Simulation summary

Experiment gives Tm2Mn2O7 (Fd-3m) a = 9.85 Å (30 K, neutron powder diffraction). According to PBE+U, Tm2Mn2O7 (Fd-3m) has an a of 9.938 angstrom.

According to r2SCAN+D3(BJ), trigonal SnSeTe (P$\bar{3}$m1) has a V/N of 28.9 Å^3/atom.

According to PBE0@PBE, monoclinic Mg$_{3}$Zn$_{5}$SSe$_{7}$ (Pm) (+1.5% biaxial strain in the (010) plane) has a calculated bandgap of 3.12 eV.

According to GGA-PBE, trigonal ordered Mg$_{0.5}$Zn$_{0.5}$O (P3m1) (at 15 GPa) has a low-frequency dielectric constant of 6.7.

At the mBJ level, monoclinic Sn$_{2}$CSiO$_{8}$ (C2) (+3% biaxial strain in the (100) plane) shows a calculated bandgap of 4.39 eV.

At the LDA+U level, orthorhombic KCoO$_{2}$ (Cmme) (+2% biaxial strain in the (110) plane) shows a largest local spin magnetic moment μ$_{spin}$ of 2.874 μB.

At the GGA-PBE level, a sheet of Ga2SeS (remark: without LO-TO splitting) shows a maximum zone-center phonon frequency (no LO-TO splitting) of 325 1/cm.

At the LDA level, Cd3ZnTe2Se2 (Cmm2) (+1.5% uniaxial strain along [010], other dimensions held) shows an electron band mass of 0.05 m0.

Experimentally, unstrained ZnS (phase not stated) has a static permittivity of 8.37 (single crystal, eps11 component). According to GGA-PBE, wurtzite ZnS (P63mc) (+3% uniaxial strain along [1-100]) has a low-frequency dielectric constant of 9.4.

At the GGA-PBEsol level, Pd2Au3Ag (C2/m) (+1% biaxial strain in the (001) plane, other dimensions held) (remark: doubtful: two programs disagree under PBEsol) shows a total energy per atom referenced to zero strain of 3.723 meV per atom.

In experiments on unstrained P3N5 (Imm2), the volume is 9.25 Å³/atom (diffraction). At the GGA-PBEsol level, gamma-P3N5 (Imm2) (-1.2% uniaxial strain along [001]) shows a V/N of 9.2 Å^3/atom.

At the GGA-PBE level, trigonal Cu$_{2}$InAlO$_{4}$ (P$\bar{3}$m1) shows a V/N of 12.2 Å^3/atom.

According to GGA-PBE, brookite TiO2 (Pbca) (+1.6% biaxial strain in the (010) plane, other dimensions held) has an average nearest-neighbour interatomic distance of 1.884 angstrom, a minimum distance from O to its nearest neighbors of 1.862 angstrom and a maximum first-shell bond length around oxygen of 2.138 angstrom.

According to GGA-PBE, tetragonal MgHgZn$_{2}$Te$_{4}$ (P$\bar{4}$m2) (-0.75% uniaxial strain along [100]) has a lowest zone-centre optic mode frequency (negative when imaginary) of 26.48 1/cm.

As measured, GaAlO3 (alloy, R-3c) has a band gap of 6.45 eV (film, XPS energy-loss onset). At the RPBE level, GaAlO3 (R-3c) shows a calculated minimum vertical band gap of 2.668 eV.

At the r²SCAN level, alpha-titanium (P6$_{3}$/mmc) (at 16 GPa) shows a near-Fermi-level density of states (DOS, window half-width ≈ 0.2 eV) of 0.810 states/eV per atom and a Fermi velocity averaged over the Fermi surface of 3.415 10⁵ m/s.